Computed values

| crystal | symmetry | case | theory | volume [Å³/atom] | experiment |
|---|---|---|---|---|---|
| Mg4CuSi | I422 | - | r2SCAN | 18 | - |
| Ba2SrPbTe3S | Pm | - | r2SCAN | 38 | - |
| cubic BiNa2O6Ta | Fm-3m | - | MACE-MPA-0 (machine-learned potential) | 14 | - |
| Mg3Ga | Pm-3m | - | LDA | 19 | - |
| cubic Fr2I6KSc | Fm-3m | - | SCAN+rVV10 | 47 | - |
| MgC2 | C2/m | - | LDA | 11 | - |
| tetragonal GaIr2Zr | I4/mmm | - | OFR2 | 16 | - |
| tetragonal InMg2NaS4 | I-42m | - | HSE06 | 25 | - |
| tetragonal MnN | - | under biaxial strain of +2.4% in the (001) plane | MACE-MPA-0 (machine-learned potential) | 9 | - |
| WCu4Al3 | I4/mmm | - | PBEsol | 13 | - |
| TiHfZn4 | F-43m | - | r2SCAN | 15 | - |
| tetragonal LaRuSi | P4/nmm | - | HSE06 | 22 | volume = 20.92 Å³/atom (diffraction) |
| LaAl3 | Pmmn | - | PBEsol | 22 | - |
| tetragonal rutile O2V | - | uniaxial [110] strain of -1% | HSE06 | 10 | unstrained O2V (P42/mnm): volume = 9.77 Å³/atom (diffraction) |
| tetragonal BGe2P | I-42d | - | WC | 17 | - |
| orthorhombic CoCu2Ni3Sn2 | Fmmm | - | HISS | 13 | - |
| hexagonal BaIn2O4 | P6322 | - | SevenNet-0 (machine-learned potential) | 20 | BaIn2O4 (P21/c): volume = 14.68 Å³/atom (diffraction) |
| Sr4Ag2N | I4/mmm | - | r2SCAN | 31 | - |
| tetragonal Ag2CuGeTe4 | I-42m | - | HSE06 | 29 | - |
| monoclinic CdPb2S6Sn3 | C2/m | - | optB88-vdW | 26 | - |
| cubic AlNbRu2 | Fm-3m | uniaxial [001] strain of -0.8% | rMS-RPBEl | 15 | unstrained AlNbRu2 (Fm-3m): volume = 14.43 Å³/atom (diffraction) |
| monoclinic CsO2Sb | C2/c | - | r2SCAN | 24 | - |
| low cristobalite (O2Si) | - | under biaxial strain of +2% in the (110) plane | r2SCAN | 15 | unstrained O2Si (P41212): volume = 14.36 Å³/atom (301 K, diffraction) |
| CsKSb2SSe3 | P1 | - | PBEsol | 35 | - |